| compound | symmetry | method | remark | result | observed |
|---|---|---|---|---|---|
| Ba(O2)2 | C2/c | DFT-HSE06 | - | calculated lowest direct bandgap 0.23 eV | - |
| Pb2Mn3O8 | C2/m | DFT-HSE06 | - | calculated lowest direct bandgap 2.54 eV | - |
| Zr$_3$SnO$_8$ | I$\bar{4}$2m, No. 121 | DFT-HSE06 | - | calculated lowest direct bandgap 5.58 eV | - |
| In2Se3 | P-3m1 | DFT-HSE06 | - | calculated lowest direct bandgap 1.16 eV | In2Se3 (phase not stated): smallest direct gap = 1.42 eV (direct) |
| MnVO4 | C2/c | DFT-HSE06 | - | calculated lowest direct bandgap 2.69 eV | - |
| InSnTe | R$\bar{3}$m, No. 166 | DFT-HSE06 | - | calculated lowest direct bandgap 0.33 eV; calculated electronic band gap E$_g$ with SOC included 0.20 eV | - |
| Hg$_2$Sn$_3$S$_8$ | C2/m, No. 12 | HSE06+D3 | - | calculated lowest direct bandgap 1.75 eV; calculated electronic band gap E$_g$ with SOC included 1.60 eV; volumetric mass density 5.83 g/cm³; ΔE vs. competing phases 22 meV atom⁻¹ | - |
| Cs$_2$HfF$_6$ | P$\bar{3}$m1, No. 164 | DFT-HSE06 | - | calculated lowest direct bandgap 9.58 eV; calculated electronic band gap E$_g$ with SOC included 9.53 eV | - |
| double perovskite Sr$_2$NdBiO$_6$ | - | DFT-HSE06 | 4f levels left out | calculated lowest direct bandgap 3.96 eV | - |
| Hg$_2$GeTe$_4$ | I$\bar{4}$, No. 82 | r2SCANh | - | calculated lowest direct bandgap 0.92 eV; calculated electronic band gap E$_g$ with SOC included 0.65 eV; volumetric mass density 6.99 g/cm³; ΔE vs. competing phases -10 meV atom⁻¹ | band gap = 0.4 eV (polycrystal, Goldsmid-Sharp estimate from the measured Seebeck maximum) |
| Zn3Al2S6 | R3 | DFT-HSE06 | - | calculated lowest direct bandgap 3.79 eV | - |
| Ag$_2$CdZn$_3$Ga$_2$S$_8$ | P1, No. 1 | DFT-HSE06 | - | calculated lowest direct bandgap 2.66 eV; calculated electronic band gap E$_g$ with SOC included 2.66 eV | - |